Computed values

r2SCAN shifted to the HSE06 gap run on Lu(SeO₃)F (space group P2₁/m) finished: long-wavelength index of refraction = 1.73, electronic contribution to the dielectric constant = 2.99, n at 589 nm = 1.75, birefringence in the long-wavelength limit = 0.187, Δn(589 nm) = 0.201, νd = 45
DFT-r2SCAN run on Ti₃AuO (space group Cmcm) finished: density of states at the Fermi energy = 0.64 per eV per atom
DFT-r2SCAN run on Y₄Ga₂O₉ (space group Pbcn) finished: calculated VBM–CBM gap = 4.22 eV
DFT-r2SCAN run on MnFe2Zn (space group P4/mmm) finished: ⟨V_Bader⟩(Mn) = 12.6 Å^3, ⟨V_Bader⟩(Fe) = 13.1 Å^3, ⟨V_Bader⟩(Zn) = 13.0 Å^3
DFT-r2SCAN run on YSc₂Se (space group Cmcm) finished: ⟨V_Bader⟩(Y) = 21.1 Å^3, ⟨V_Bader⟩(Sc) = 21.4 Å^3, ⟨V_Bader⟩(Se) = 28.8 Å^3
DFT-r2SCAN run on half-Heusler HoNiSb finished: density-of-states mass of conduction electrons = 2.8 m_e, Nc at 300 K = 1.1e+20 per cm³, gap to the next-higher conduction band = 2.21 eV, valence-band hole effective mass = 0.31 m_e, hole density-of-states effective mass = 0.99 m_e, NV (300 K) = 2.5e+19 per cm³
DFT-r2SCAN run on HfFe4As2 (space group P42/mnm) finished: mean atoms-in-molecules (AIM) charge on Hf = 1.68 e, mean atoms-in-molecules (AIM) charge on Fe = 0.17 e, mean atoms-in-molecules (AIM) charge on As = -1.18 e
DFT-r2SCAN run on Pd₁₅P₂ (space group R3̄) finished: reflectivity (450 nm) = 56 %, reflectivity (550 nm) = 61 %, reflectivity (633 nm) = 65 %, reflectivity (650 nm) = 65 %
DFT-r2SCAN run on Pt₂FeAl (space group Pmmm) finished: density of states at the Fermi energy = 0.47 per eV per atom
DFT-r2SCAN run on Hf₂Ta₃Ir (space group P6₃/mmc) finished: N(EF) with SOC = 0.56 per eV per atom, cohesive energy Ec including the spin-orbit interaction = 7.26 eV per atom
DFT-r2SCAN run on SrRu2Sn3 (space group Cmcm), 119Sn Mössbauer spectrum finished: mean IS (vs. CaSnO₃ or SnO₂) = 1.70 mm/s
DFT-r2SCAN run on SrGa₂Al₂ (space group I4/mmm) finished: crystal density = 4.29 g/cm^3
DFT-r2SCAN run on Cu₂ZrSe₂S (space group C2/m) finished: hole effective mass along b = 0.45 m_e, hole eff. mass (18° from [101]) = 2.0 m_e, hole band mass in a direction inclined at 33° to [001] = 12 m_e
r2SCAN+rVV10 shifted to the HSE06 gap run on Na4SrSb2 (space group R-3m) finished: calculated blueshift of the absorption onset from the bandgap = 0.14 eV, direct absorption onset at α = 10 μm⁻¹ = 2.26 eV, direct optical absorption coefficient α at λ = 589 nm = 6.7 per μm, maximum theoretical PV efficiency for a 0.5-micrometer-thick absorber (direct absorption only) = 29.2 %
DFT-r2SCAN run on Ti₄TaCo₅ (space group P4/mmm) finished: absolute value of the spin moment μS at the Ti site (SOC included) = 0.25 μB, absolute value of the spin moment μS at the Ta site (SOC included) = 0.18 μB, total spin moment (SOC included) = 5.53 μB per formula unit
DFT-r2SCAN run on AgCrGeS3 (space group Cmcm) finished: zz component of the Ge electric-field-gradient tensor in its principal axis system = -9.79 ×10²¹ V/m², germanium electric field gradient (EFG) asymmetry parameter = 0.26, Ge quadrupolar coupling constant CQ (absolute value) = 46.4 MHz, highest nuclear quadrupole resonance frequency of germanium = 7.69 MHz
DFT-r2SCAN run on Ni₅AuSe₈ (space group F4̄3m) finished: incompressibility = 85 GPa
DFT-r2SCAN run on Ni₄Rh₃Ir₂ (space group C2/m) finished: magnetic moment per atom = 0.67 μB/atom
r2SCAN+U+rVV10 run on Tl₄VBr₇ (space group C2/m) finished: absolute value of the spin moment μS at the V site (SOC included) = 1.87 μB
DFT-r2SCAN run on La2CoGa2 (space group C2/m) finished: partial DOS of La 5d states at EF per eV and La atom = 0.66, partial DOS of La 4f states at EF per eV and La atom = 0.088, partial DOS of Co 3d states at EF per eV and Co atom = 0.53, partial DOS of Ga 4s states at EF per eV and Ga atom = 0.026, partial DOS of Ga 4p states at EF per eV and Ga atom = 0.35
DFT-r2SCAN run on Na3SF (space group Pnma) finished: density-of-states mass of conduction electrons = 0.35 m_e, Nc at 300 K = 5.1e+18 per cm³, gap to the next-higher conduction band = 1.70 eV, valence-band hole effective mass = 1.8 m_e, hole density-of-states effective mass = 6.3 m_e, NV (300 K) = 4e+20 per cm³
DFT-r2SCAN run on Ca₃Ni₂Ga₄ (space group C2/m) finished: partial DOS of Ca 3d states at EF per eV and Ca atom = 0.33, partial DOS of Ni 3d states at EF per eV and Ni atom = 0.47, partial DOS of Ga 4s states at EF per eV and Ga atom = 0.042, partial DOS of Ga 4p states at EF per eV and Ga atom = 0.48
DFT-r2SCAN run on ZnGa₃Al (space group P1̄) finished: imaginary part of the interband dielectric function at 0.5 eV = 170, imaginary part of the interband dielectric function at 0.75 eV = 82, imaginary part of the interband dielectric function at 1 eV = 55, imaginary part of the interband dielectric function at 1.25 eV = 46, imaginary part of the interband dielectric function at 1.5 eV = 45, imaginary part of the interband dielectric function at 2 eV = 36
r2SCAN shifted to the HSE06 gap run on BaAg₂ZnF₈ (space group P1̄) finished: direct absorption onset at α = 1 μm⁻¹ = 2.87 eV, calculated blueshift of the absorption onset from the bandgap = 0.03 eV, direct absorption onset at α = 10 μm⁻¹ = 3.06 eV, direct optical absorption coefficient α at λ = 589 nm = 0.00 per μm, maximum theoretical PV efficiency for a 0.5-micrometer-thick absorber (direct absorption only) = 5.9 %
DFT-r2SCAN run on Ba₂AuGe (space group P2₁/m) finished: Ge 4p electron count per atom (filled states) = 4.0, occupied Ge 4p band center relative to the Fermi level = -1.55 eV
DFT-HSE06 run on Ti₄Fe₈GeSi₃ (space group R3̄m) finished: calculated band gap with SOC = 1.88 eV
DFT-r2SCAN run on BaSrMg2Sn2 (space group P-3m1) finished: imaginary part of the interband dielectric function at 0.5 eV = 0.57, imaginary part of the interband dielectric function at 0.75 eV = 3.1, imaginary part of the interband dielectric function at 1 eV = 4.5, imaginary part of the interband dielectric function at 1.25 eV = 13, imaginary part of the interband dielectric function at 1.5 eV = 24, imaginary part of the interband dielectric function at 2 eV = 23
r2SCAN+rVV10 run on C12H17NO2S4 (space group P-1) finished: nearest-neighbour bond length d(C–H) = 1.08 Å, nearest-neighbour spacing d(C–C) = 1.38 Å, nearest-neighbour bond length d(O–S) = 1.45 Å, nearest-neighbour bond length d(N–S) = 1.62 Å, nearest-neighbour bond length d(C–S) = 1.77 Å
DFT-r2SCAN run on Sr₂Tc₂Si₂C (space group C2/m) finished: average interband ε₂ between 800 and 2500 nm = 15
r2SCAN+rVV10 run on Ba2In2Bi5 (space group P4/mmm) finished: imaginary part of the interband dielectric function at 0.5 eV = 55, imaginary part of the interband dielectric function at 0.75 eV = 44, imaginary part of the interband dielectric function at 1 eV = 47, imaginary part of the interband dielectric function at 1.25 eV = 35, imaginary part of the interband dielectric function at 1.5 eV = 28, imaginary part of the interband dielectric function at 2 eV = 18
DFT-r2SCAN run on TlPm(SeO₃)₂ (space group C2/c) finished: formation enthalpy = -1.68 eV per atom
DFT-r2SCAN run on RhPd (space group R3̄m) finished: shear modulus = 86.1 GPa, Young's modulus of elasticity = 229 GPa, Poisson coefficient = 0.33, crystal density = 12.1 g/cm^3, B = 226 GPa, universal elastic anisotropy (AU) = 0.62; vs measured: Rh0.5Pd0.5 (fcc solid solution, Fm-3m): bulk modulus 223 GPa (300 K, synchrotron XRD in diamond anvil cell)